Simulation summary

Compound  Space group  Theory  Cell volume per atom [Å³/atom]  expt.
rock-salt PbTe  Fm-3m  BEEF-vdW  36.6  volume 33.90 Å³/atom (diffraction)
rutile-type ruthenium oxide  -  BEEF-vdW  10.8  volume 10.46 Å³/atom (diffraction)
CaMg2Bi2  P-3m1  r2SCAN  30.1  volume 29.76 Å³/atom (diffraction)
Ag2CrO4  Pnma  PBEsol  13.4  volume 13.99 Å³/atom (diffraction)
CeNaP2Se6  P2_1/c, #14  revTPSS  25.7  volume 25.52 Å³/atom (293 K, diffraction)
antifluorite sodium telluride  -  LAK  32.1  volume 32.42 Å³/atom (diffraction)
rock-salt europium monosulfide  Fm-3m, #225  PET-OMATPES (a learned potential that was trained on r²SCAN), at its own relaxed structure and not DFT's  25.1  volume 26.58 Å³/atom (diffraction)
AgAsSe2  R-3m, #166  PBE  21.8  volume 22.54 Å³/atom (diffraction)
alpha-tin  Fd-3m, #227  revPBE+D3  35.2  volume 34.19 Å³/atom (diffraction)
o-lithium tetrahydroborate  -  HSE06+D3  7.8  -
dysprosium(III) sulfide (Dy2S3)  Pnma, #62  PBEsol  20.6  volume 21.38 Å³/atom (diffraction)
B4Cr3  Immm, #71  PBE+D3  7.8  volume 8.20 Å³/atom (diffraction)